According to DFT (LDA), germanium-site palladium (next to 3 Co and 6 Ti) in trigonal TiCoGe (space group #157) (1-in-9 replacement) has a density of electronic states g(E) within roughly 0.4 eV on either side of the Fermi level of 0.871 states/eV per atom, a spin polarization around the Fermi energy of -2.47 %, a net magnetic moment of the simulation cell (spin only) of 4.599 μB and a largest local magnetic moment (spin contribution) of 0.882 μB. At the hybrid DFT (HSE06) level, hexagonal CaHf₃N₄ (space group #194) shows a density of electronic states g(E) within roughly 0.4 eV on either side of the Fermi level of 0.196 states/eV per atom. According to DFT (r2SCAN), neutral ruthenium on the scandium site (site 3 of 3) in orthorhombic Sc₅TiRu₆ (space group #65) (36 atoms per supercell) has a density of electronic states g(E) within roughly 0.4 eV on either side of the Fermi level of 0.667 states/eV per atom. At the mBEEF level, neutral nickel on the molybdenum site in tetragonal MoNi₂Si₂ (space group #127) (30 atoms per supercell) shows a density of electronic states g(E) within roughly 0.4 eV on either side of the Fermi level of 0.267 states/eV per atom. At the DFT (r2SCAN) level, copper-site cadmium (site 2 of 3) in orthorhombic Ni₄Cu₃Al₇ (space group #38) (8.33% Cd-doped) shows a density of electronic states g(E) within roughly 0.4 eV on either side of the Fermi level of 0.270 states/eV per atom. According to r2SCAN+D3(BJ)+SOC, a neutral silicon-site vacancy in tetragonal ScNb₂Si₂ (space group #127) (30 atoms per supercell) has a density of electronic states g(E) within roughly 0.4 eV on either side of the Fermi level of 0.619 states/eV per atom. At the DFT (r2SCAN) level, palladium-site platinum (next to 6 Cd and 3 Gd) in trigonal GdPdCd (space group #157) (1-in-9 replacement) shows a density of electronic states g(E) within roughly 0.4 eV on either side of the Fermi level of 0.624 states/eV per atom, a spin polarization around the Fermi energy of 10.32 %, a net magnetic moment of the simulation cell (spin only) of 67.33 μB and a largest local magnetic moment (spin contribution) of 6.902 μB. According to DFT (PBEsol), hexagonal BaPdAg (space group #187) has a density of electronic states g(E) within roughly 0.4 eV on either side of the Fermi level of 0.374 states/eV per atom. According to HSE03, magnesium-site indium in hexagonal MgLaSn (space group #194) (1-in-12 replacement) has a density of electronic states g(E) within roughly 0.4 eV on either side of the Fermi level of 0.455 states/eV per atom. According to DFT (r2SCAN), a neutral scandium-site vacancy in tetragonal ScTiCu₄In₂ (space group #123) (32 atoms per supercell) has a density of electronic states g(E) within roughly 0.4 eV on either side of the Fermi level of 0.385 states/eV per atom. At the DFT (PBEsol) level, a neutral germanium-site vacancy (5-fold site) in tetragonal SrMg₄Ge₃ (space group #123) (32 atoms per supercell) (remark: doubtful: the average over energy may be far from the value at the Fermi level itself, and can even change the other way) shows a density of electronic states g(E) within roughly 0.4 eV on either side of the Fermi level of 0.226 states/eV per atom. According to hybrid DFT (HSE06), gallium-site tin in hexagonal Ta₄ZnGaC₂ (space group #187) (1-in-4 replacement) has a density of electronic states g(E) within roughly 0.4 eV on either side of the Fermi level of 0.312 states/eV per atom. At the DFT (PBEsol) level, La2SbSe (space group P4/mmm) shows a density of electronic states g(E) within roughly 0.4 eV on either side of the Fermi level of 0.427 states/eV per atom. According to OFR2, rhodium-site iron in C15 LaRh₂ (space group #227) (1-in-16 replacement) (remark: doubtful) has a density of electronic states g(E) within roughly 0.4 eV on either side of the Fermi level of 0.658 states/eV per atom. At the hybrid DFT (HSE06) level, orthorhombic NiCu₃O₆ (space group #65) shows a density of electronic states g(E) within roughly 0.4 eV on either side of the Fermi level of 0.013 states/eV per atom and a largest local magnetic moment (spin contribution) of 1.091 μB. According to r2SCAN+SOC, tetragonal Ni₄AuAl₃ (space group #123) has a density of electronic states g(E) within roughly 0.4 eV on either side of the Fermi level of 0.469 states/eV per atom. According to DFT (PBEsol), vanadium-site tantalum in cubic ZrV₄Mo (space group #216) (1-in-16 replacement) has a density of electronic states g(E) within roughly 0.4 eV on either side of the Fermi level of 1.234 states/eV per atom. At the DFT (r2SCAN) level, palladium-site cadmium in cubic Pd₃In (space group #221) (1-in-24 replacement) shows a density of electronic states g(E) within roughly 0.4 eV on either side of the Fermi level of 0.581 states/eV per atom. According to MVS, trigonal ScTiIr (space group #157) has a density of electronic states g(E) within roughly 0.4 eV on either side of the Fermi level of 0.937 states/eV per atom. At the DFT (LDA) level, tetragonal ordered Mg₀.₈Zn₀.₂Rh (space group #123) shows a density of electronic states g(E) within roughly 0.4 eV on either side of the Fermi level of 0.831 states/eV per atom. At the DFT (PBEsol) level, a neutral molybdenum-site vacancy in tetragonal ordered Ta₃W₀.₅Mo₀.₅ (space group #139) (32 atoms per supercell) shows a density of electronic states g(E) within roughly 0.4 eV on either side of the Fermi level of 1.050 states/eV per atom. At the DFT (r2SCAN) level, zinc-site gallium in cubic Mn₃ZnC (space group #221) (1-in-7 replacement) shows a density of electronic states g(E) within roughly 0.4 eV on either side of the Fermi level of 0.409 states/eV per atom, a spin polarization around the Fermi energy of -13.99 %, a net magnetic moment of the simulation cell (spin only) of 69.24 μB and a largest local magnetic moment (spin contribution) of 3.216 μB. At the r2SCAN+SOC level, tantalum-site antimony in orthorhombic TaPd₂ (space group #71) (1-in-9 replacement) shows a density of electronic states g(E) within roughly 0.4 eV on either side of the Fermi level of 0.555 states/eV per atom. According to DFT (r2SCAN), monoclinic Rh₃Al₄ (space group #12) has a density of electronic states g(E) within roughly 0.4 eV on either side of the Fermi level of 0.408 states/eV per atom. According to DFT (r2SCAN), niobium-site titanium (next to 2 Nb, 4 Ni and 6 Rh) in orthorhombic NbRhNi (space group #38) (12.5% Ti-doped) has a density of electronic states g(E) within roughly 0.4 eV on either side of the Fermi level of 0.658 states/eV per atom. At the DFT (r2SCAN) level, 4H hexagonal elemental silver shows a density of electronic states g(E) within roughly 0.4 eV on either side of the Fermi level of 0.264 states/eV per atom. At the HSE12 level, tantalum-site hafnium in tetragonal TaRhAl₂ (space group #123) (1-in-8 replacement) shows a density of electronic states g(E) within roughly 0.4 eV on either side of the Fermi level of 0.213 states/eV per atom. At the DFT (r2SCAN) level, orthorhombic SrFe₂OS₂ (space group #59) (remark: not the ground state) shows a density of electronic states g(E) within roughly 0.4 eV on either side of the Fermi level of 0.290 states/eV per atom, a spin polarization around the Fermi energy of -99.36 % and a largest local magnetic moment (spin contribution) of 3.317 μB. As measured, SrFe2OS2 (Pmmn) has an ordered moment of 3.31 μB (for Fe, 10 K, neutron powder diffraction). According to OFR2, Y5Ir2In4 (space group Pbam) has a density of electronic states g(E) within roughly 0.4 eV on either side of the Fermi level of 0.554 states/eV per atom. According to optPBE-vdW, monoclinic Sr₉YAg₄Zn₂ (space group #8) (middle pair) has a density of electronic states g(E) within roughly 0.4 eV on either side of the Fermi level of 0.901 states/eV per atom. According to DFT (r2SCAN), a neutral Si vacancy in GdCo2Si2 (space group I4/mmm) (40-atom cell) has a density of electronic states g(E) within roughly 0.4 eV on either side of the Fermi level of 0.531 states/eV per atom, a spin polarization around the Fermi energy of 4.64 %, a net magnetic moment of the simulation cell (spin only) of 0.169 μB and a largest local magnetic moment (spin contribution) of 6.845 μB. At the DFT (r2SCAN) level, a neutral lithium interstitial defect in trigonal BaScIrO₆ (space group #149) (27 atoms per supercell) (remark: doubtful) shows a density of electronic states g(E) within roughly 0.4 eV on either side of the Fermi level of 0.340 states/eV per atom, a spin polarization around the Fermi energy of 96.61 % and a net magnetic moment of the simulation cell (spin only) of 7 μB.